Crystal  Space group  System  measured  Functional  Remark  Result
GaScB6N8  Pmm2  at 1 GPa  -  GFN1-xTB (tight binding)  doubtful: it relaxed to a cell whose proportions differ from the given one's by over 8%  calculated smallest valence-to-conduction band gap at the same k-point 0.436 eV
Rb8AgAuBr6  No. 71  -  -  vdW-DF-C09  -  calculated smallest valence-to-conduction band gap at the same k-point 2.399 eV
CuAlTe2  No. 6  -  CuAlTe2 (I-42d): band gap 2.06 eV  HSE06+D3(BJ)  -  calculated smallest valence-to-conduction band gap at the same k-point 1.524 eV
C2H4O2SSe  Pc  at 4.5 GPa  -  r2SCAN+rVV10+SOC  -  calculated smallest valence-to-conduction band gap at the same k-point 3.284 eV
Pb2SnO4  No. 62  -  -  HSE06  -  calculated smallest valence-to-conduction band gap at the same k-point 3.329 eV
Rb2SrSn2S4  No. 12  -  -  GW (G0W0@HSE06)  -  calculated smallest valence-to-conduction band gap at the same k-point 2.039 eV
alpha-cristobalite GeO2  -  biaxially strained by +0.8% in the (100) plane  unstrained GeO2 (rutile, P42/mnm): band gap 4.68 eV (10 K, optical absorption)  HSE06  -  calculated smallest valence-to-conduction band gap at the same k-point 5.546 eV; hole effective mass mh* harmonically averaged over directions 2.786 m₀; strain energy per atom 0.235 meV per atom; avg. in-plane stress (+ = tension) 0.379 GPa
Ba2Ag4Sn2SeS5Te2  No. 1  -  -  HSE06  -  calculated smallest valence-to-conduction band gap at the same k-point 1.294 eV
NaZnI3  No. 12  -  -  GW (G0W0@r2SCAN)  -  calculated smallest valence-to-conduction band gap at the same k-point 4.590 eV; median of the energy distribution of optical transitions 8.384 eV
Si3H12AlN  No. 160  -  -  mBJ  -  calculated smallest valence-to-conduction band gap at the same k-point 6.282 eV
B6P5As  No. 8  [001], [010] shear strain component = +2.25%  -  evGW@r2SCAN  -  calculated smallest valence-to-conduction band gap at the same k-point 2.204 eV
CBr2Se4  No. 33  pressure: 1.5 GPa  -  TASK  -  calculated smallest valence-to-conduction band gap at the same k-point 2.035 eV